DFT results

formula, symmetry, system, method, volume [Å³/atom], lab value
tetragonal AuAg3, I4/mmm, under biaxial strain of -2% in the (001) plane, HSE06 hybrid DFT, 17.4, -
trigonal AgAuTe2, P3m1, -, SevenNet-l3i5 (machine-learned potential), 30.4, -
Ge2Sn4SiC, Amm2, -1.6% uniaxial strain along [100], r2SCAN+D3(BJ)-ATM, 24.6, -
AuBiO4, I-4, -, DFT-LDA, 14.9, -
D019 AlZr3, -, -, SG4, 20.5, AlZr3 (Pm-3m): volume = 21.18 Å³/atom (diffraction)
tetragonal LaCoBN, P4/nmm, -, DFT (PBEsol), 12.5, -
orthorhombic Ga3In2P4Sb, Imm2, -, mBEEF, 24.1, -
AgCu6In, P-6m2, -, r2SCAN-L, 13.8, -
ScAuAg, I4mm, -, HISS, 18.5, -
tetragonal ordered Hf0.75Ti0.25O2, I-42m, -, PET-OMAD-S (machine-learned potential), 10.7, -
tetragonal CsZn4BiAs2, P4/mmm, -, HSE06 hybrid DFT, 25.9, -
monoclinic Cd5ZnS4Se2, Cm, -, r2SCAN meta-GGA, 25.4, -
monoclinic As2SSe2, C2/m, -, PET-OMAD-S+D3(BJ) (machine-learned potential), 20.6, -
tetragonal La2InSn, P4/mmm, -, SCAN, 30.2, -
hexagonal YPtAs, P-6m2, -, r2SCAN meta-GGA, 20.3, -
Hf2Zr2As, P-3m1, -, SevenNet-l3i5 (machine-learned potential), 22.9, -
double perovskite MgLa2GeO6, -, at 10 GPa, DFT (PBEsol), 11.0, -
Sr2MnO2Cl2, I4/mmm, -0.8% uniaxial strain along [001], PET-OMat-S (machine-learned potential), 19.2, -
beta-TiCu3, -, -, EAM (force field), 13.3, -
ZrAu4, I4/m, -, r2SCAN+rVV10, 17.8, -
AlB2N3, Imm2, at 8 GPa, r2SCAN meta-GGA, 7.1, -
hexagonal BaPdIn, P-6m2, -, PET-MAD-S 1.6 (machine-learned potential), 30.1, -
T′-La2CuO4, -, under biaxial strain of +3% in the (110) plane, r2SCAN+D4, 14.9, unstrained La2CuO4 (Cmce): volume = 13.63 Å³/atom (diffraction)
Cs2TeO4, I4/mmm, -, MACE-MPA-0 (machine-learned potential), 20.2, -